[vdW-DF-cx] Ag3SH2 (Immm, #71) (remark: doubtful: it relaxed to a cell whose proportions differ from the given one's by over 8%): calculated band gap = 0.00 eV
[rVV10] PdTeSe (P-3m1): formation energy = -0.26 eV/atom
[hybrid DFT (HSE06)] Ga2AlN3 (C2221, #20): formation energy = -0.91 eV/atom
[DFT-PBEsol] Mg2GdAu (I4/mmm, #139): volume = 20.3 Å³/atom
[hybrid DFT (HSE06)] WPt4Ag3 (I4/mmm, #139): density of states within about 0.2 eV of the Fermi level = 0.336 states/eV per atom
[DFT (r2SCAN)] MoNi3Cu4 (P-4m2, #115), at the lattice parameters of CoNi3Cu4: density of states within about 0.2 eV of the Fermi level = 1.078 states/eV per atom
[r2SCAN+D3(BJ)] C4H6N2O4 (P-1), at 1 GPa: lattice constant a = 5.344 Å, lattice constant b = 6.946 Å, lattice constant c = 7.979 Å, density = 1.833 g/cm³, mean distance to the nearest neighbour = 1.130 Å, shortest distance from C to its first shell of neighbours = 1.083 Å [experimental value: C4H6N2O4 (P-1): a = 5.503, b = 7.058, c = 8.272 Å (single crystal, 150 K, single-crystal X-ray diffraction, on the paper's own axes)]
[hybrid DFT (HSE06)] TiSn3S6Se2 (C2, #5): calculated band gap = 0.79 eV
[MACE-MPA-0 (machine-learned potential)] CaGeS2O8 (R-3m, #166) (remark: without LO-TO splitting): highest zone-center phonon = 1087 cm-1
[DFT-PBEsol] CoPt5Cu4 (P4/mmm, #123): bulk modulus = 232 GPa
[DFT-PBEsol] Ni4Ag5Cu (P4/mmm, #123): bulk modulus = 157 GPa
[MACE-MPA-0 (machine-learned potential)] Si7GeSn6 (Imm2, #44): formation energy = 0.12 eV/atom
[DFT-PBEsol] Pt2CoAl2 (I4/mmm), on the lattice of Ru2CoAl2: density of states within about 0.2 eV of the Fermi level = 0.927 states/eV per atom, spin polarisation near the Fermi level = -68.55 %, largest spin moment on one atom = 1.557 μB
[MACE-MPA-0 (machine-learned potential)] NaErTe2 (R-3m): volume = 31.8 Å³/atom
[DFT-PBEsol] WSiC2 (P63mc): formation energy = 0.32 eV/atom
[rSCAN] SrLaAgSe3 (C2/m): calculated band gap = 1.26 eV
[r2SCAN+rVV10] Ge2PbCl7F (Cm), on the lattice of Ge2SnCl7F: mean distance to the nearest neighbour = 2.240 Å, mean distance from the Pb site to its first shell of neighbours = 2.639 Å
[WC] Tl3SbBr6 (Fm-3m, #225): hole mass (harmonic mean over directions) = 0.039 m_e
[DFT (r2SCAN)] Y3RhZn2 (P4/mmm, #123): lattice constant a = 3.508 Å, lattice constant c = 10.57 Å, density = 6.390 g/cm³, mean distance to the nearest neighbour = 3.016 Å
[TM] Zr2VCo2Cu (P21/m, #11) (remark: doubtful: it includes the strain energy of another functional's geometry): formation energy = -0.21 eV/atom
[HSEsol] Mo3S4 (R-3, #148), at 3 GPa: calculated band gap = 0.00 eV [experimental value: Mo3S4 (Mo6PbS8 type, R-3) at ambient pressure: band gap 0 eV (a metal, no gap)]
[PET-OMat-S (machine-learned potential)] NbV4Ir (F-43m, #216): bulk modulus = 200 GPa
[DFT (r2SCAN)] Cu2CoS3 (Pmmn): density = 4.368 g/cm³, mean distance to the nearest neighbour = 2.148 Å, lattice constant a = 3.746 Å, lattice constant b = 11.22 Å, lattice constant c = 5.102 Å, mean distance from the S site to its 4 nearest neighbours = 2.222 Å
[MS-B86bl] TiMoAs2 (Pmc21, #26) (remark: doubtful: it includes the strain energy of another functional's geometry): formation energy = -0.62 eV/atom